crystal	symmetry	system	lab value	theory	remark	result
Al₂CS	P-4m2, tetragonal	-	-	rMGGAC	-	reciprocal of the direction-averaged inverse hole effective mass 0.532 m₀
Hf2Ge	I4/mcm	+0.8% biaxial strain in the (110) plane	-	PBEsol	doubtful	density of states N(E) averaged over approximately EF ± 0.2 eV 0.410 states/eV per atom
Zn₃Ge	Pmmn, orthorhombic	in the Cu₃Ge lattice	-	PBEsol	-	density of states N(E) averaged over approximately EF ± 0.4 eV 0.277 states/eV per atom
NiVGe	I4/mmm, tetragonal	-	-	WC	doubtful: it includes the strain energy of another functional's geometry	ΔEf -0.21 eV/atom
AlGa2N2P	P3m1	-	-	PBEsol	-	mean atomic volume 13.6 Å^3/atom
HfAl₂F₈	C2/m, monoclinic	(010) biaxial strain, ε = +2%	-	HSE06	doubtful	me* 6.62 m₀
Cd3ZnS2Te2	P3m1	-	-	r2SCAN	-	C13 34.46 GPa; C33 92.28 GPa; C44 13.31 GPa; Poisson's ratio from the Hill-averaged bulk and shear moduli 0.349; polycrystalline P-wave velocity 3.748 km s⁻¹; shear sound speed (polycrystalline) 1.805 km s⁻¹
Hf₂ZnAl	P4/mmm, tetragonal	-	-	PBEsol	-	mean atomic volume 17.7 Å^3/atom
Ga₇As₄Sb₃	R3, rhombohedral	-	-	HLE17	-	theoretical direct gap Eg,dir 0.160 eV
PtGe	P6₃/mmc, hexagonal	-	PtGe (Pnma): formation enthalpy -90.79 kJ/mol, or -0.4705 eV/atom (direct synthesis calorimetry)	TM	doubtful: the cell isn't fully relaxed	ΔEf -0.42 eV/atom
h-ZrRuP	P-62m	+0.5% biaxial strain in the (11-20) plane	unstrained ZrRuP (Fe2P type, P-62m): a = 6.459, c = 3.778 Å (298 K)	r2SCAN	-	lattice constant a 6.466 Å; lattice parameter c 3.825 Å; crystallographic density Dx 8.070 g/cm^3; mean distance to the closest neighbouring atom 2.544 Å; minimum first-shell coordination distance d_min of Ru 2.470 Å; largest Ru–ligand distance in the first coordination shell 3.032 Å
SrCaCuO₂F₂	Cmcm, orthorhombic	-	-	r2SCAN	-	mean atomic volume 13.4 Å^3/atom
In₂Al₄PSb₅	P3m1, trigonal	-	-	PET-MAD-S 1.6 (machine-learned potential)	-	min. optical phonon freq. at Γ (imag. as negative) 25.72 cm^-1
Hf₂TiN	Cmmm, orthorhombic	in the Hf₂ZrN lattice	-	optB88-vdW	-	density of states N(E) averaged over approximately EF ± 0.2 eV 0.661 states/eV per atom; mean Fermi velocity ⟨vF⟩ 2.831 10⁵ m/s
H₆SeSBr₂	R3m, rhombohedral	(0001) biaxial strain, ε = +1%	-	HSE06+D3	-	lattice constant a 5.609 Å; lattice parameter c 18.09 Å; crystallographic density Dx 2.798 g/cm^3; mean distance to the closest neighbouring atom 1.609 Å; minimum first-shell coordination distance d_min of Br 2.226 Å; largest Br–ligand distance in the first coordination shell 2.272 Å
RbZnCO3F	P-6m2	-	-	r²SCAN+D3(BJ)	doubtful	reciprocal of the direction-averaged inverse hole effective mass 2.399 m₀